Computed values

montroydite (HgO) (Pnma) by LDA (remark: doubtful: it includes the strain energy of another functional's geometry) => E_f -0.52 eV atom⁻¹; vs lab value: formation enthalpy = -90.83 kJ/mol (yellow, orthorhombic, 298 K)
cubic BaTiO3, uniaxial [110] strain of -3.6%, laterally clamped by PBEsol => CBM effective mass 0.55 m_e; vs lab value: unstrained BaTiO3 (phase not stated): electron mass = 10 m_e (smallest effective mass, slightly oxygen-deficient)
hexagonal HfZrNi6 (P-6m2, #187), +2% uniaxial strain parallel to [11-20] by PET-OMat-S (machine-learned potential) => volume per atom 13.1 Å³/atom
rhombohedral SnHgS2 (R3m, #160) by rev-vdW-DF2 => D_calc 6.065 g/cc, mean nearest-neighbour distance 2.607 Å, length of lattice vector a 4.011 Å, length of lattice vector c 22.61 Å, mean Sn-site bond distance (CN = 3) 2.740 Å
HfRh3 (Pm-3m), at 5 GPa by PBE => electronic density of states near the Fermi level (within about 0.2 eV) 0.827 states/eV per atom, Fermi-surface average of vF 4.531 10⁵ m/s
orthorhombic Cs2Sn2Br3I3 (Cmmm, #65), -1.5% uniaxial strain parallel to [100] by PBEsol => theoretical bandgap 0.00 eV; vs lab value: unstrained Cs2Sn2Br3I3 (alloy, Pm-3m): band gap = 1.56 eV (diffuse reflectance)
trigonal NiAgCu (P3m1, #156) by PBEsol => E_f 0.18 eV atom⁻¹
2H-WTe2 by LDA => theoretical bandgap 0.72 eV; vs lab value: WTe2 (1T' monolayer, Pmn21): band gap = 0.06 eV (monolayer, film, ARPES)
hexagonal Ti12Zn2TlSn (P-6m2, #187) by PBEsol => lowest optical-branch frequency at the BZ center (negative for an imaginary mode) 79.53 1/cm
MgCr2Te4 (Fd-3m), at 5 GPa by AM05 => maximum site-projected spin moment 2.988 μB
rhombohedral GeMnO3 (R-3, #148) by LDA => maximum site-projected spin moment 2.802 μB; vs lab value: GeMnO3 (orthopyroxene (enstatite type), Pbca): ordered moment = 4.27 μB (for Mn, 4.2 K, first Mn sublattice, neutron diffraction)
trigonal AgCu2Sb (P3m1, #156), +0.75% uniaxial strain parallel to [11-20] by PBE => length of lattice vector a 4.345 Å, length of lattice vector c 12.89 Å, D_calc 8.383 g/cc, mean nearest-neighbour distance 2.630 Å, shortest Ag nearest-neighbour distance 2.539 Å, first-shell Ag bond distance (max.) 3.272 Å
trigonal Hg2AsCl (P3m1, #156) by SevenNet-0 (machine-learned potential) => E_f -0.14 eV atom⁻¹
orthorhombic Mn2NiZnAl4 (Pmmm, #47), under biaxial strain of -3% in the (001) plane by PBE => electronic density of states near the Fermi level (within about 0.2 eV) 0.410 states/eV per atom, near-EF spin polarization 1.64 %, maximum site-projected spin moment 2.428 μB, strain energy 8.893 meV atom⁻¹, ⟨σ∥⟩ (tension positive) -3.586 GPa
rhombohedral InBAsSb (R3m, #160) by LDA => lowest optical-branch frequency at the BZ center (negative for an imaginary mode) 53.79 1/cm
Hf2ZrTiN4 (P2/m), -1.5% biaxial strain in the (001) plane, other dimensions held by PET-OMat-S (machine-learned potential) => strain energy 9.254 meV atom⁻¹, ⟨σ∥⟩ (tension positive) -9.052 GPa
rhombohedral RbAsF6 (R-3, #148) by PBEsol => theoretical minimum direct energy gap 5.207 eV
tetragonal SnBi (I-4m2, #119), under biaxial strain of +3.6% in the (100) plane by PBEsol => electronic density of states near the Fermi level (within about 0.2 eV) 0.520 states/eV per atom, Fermi-surface average of vF 12.02 10⁵ m/s, ⟨σ∥⟩ (tension positive) 0.417 GPa
Zn8S7Se (P3m1) by Stillinger-Weber (force field) => volume per atom 20.2 Å³/atom
cubic WC (F-43m, #216) by PET-OMAD-S (machine-learned potential) => second-order elastic constant C11 315.0 GPa, second-order elastic constant C12 265.0 GPa, second-order elastic constant C44 -21.18 GPa
In2SeS (R3m) by PBE+D3 => CBM effective mass 0.10 m_e
forsterite (Mg2SiO4) by r2SCAN => hole effective mass mh* harmonically averaged over directions 2.144 m_e
Na2ZnHfO4 (C2/m), +1.2% shear strain between [010] and [100] by PBEsol => mean nearest-neighbour distance 2.170 Å, shortest Zn nearest-neighbour distance 2.113 Å, first-shell Zn bond distance (max.) 2.275 Å
orthorhombic Cd6SeSTe4 (C222, #21) by PBE+D3(BJ) => CBM effective mass 0.07 m_e
Sc2InGaO6 (P-3m1), +1.5% uniaxial strain along [0001] by SevenNet-l3i5 (machine-learned potential) => strain energy 1.885 meV atom⁻¹, stress along the uniaxial loading direction (positive for tension) 3.192 GPa
orthorhombic perovskite SrHfO3 (Pnma, #62), under biaxial strain of +2.4% in the (001) plane by PBE => theoretical bandgap 4.04 eV; vs lab value: SrHfO3 (Pnma): band gap = 6.1 eV (film, spectroscopic ellipsometry)
tetragonal In3N2As (I-4m2, #119) by PBE => theoretical bandgap 0.00 eV
MgCdZn2O4 (P3m1) by PBEsol (remark: without LO-TO splitting) => ω_max(Γ) 598 1/cm
HfSnSe2Te2, sheet, ε_biax = +1.5% in plane by RPBE (remark: doubtful) => work function Φ 5.42 eV
rock-salt CsI by r2SCAN => volume per atom 59.1 Å³/atom; vs lab value: CsI (Pm-3m): volume = 47.62 Å³/atom (diffraction)
cubic Mo6GaAl (Pm-3, #200) by MACE-MPA-0 (machine-learned potential) => volume per atom 15.4 Å³/atom
tetragonal Au4NCl (I-4m2, #119) by r2SCAN => volume per atom 18.6 Å³/atom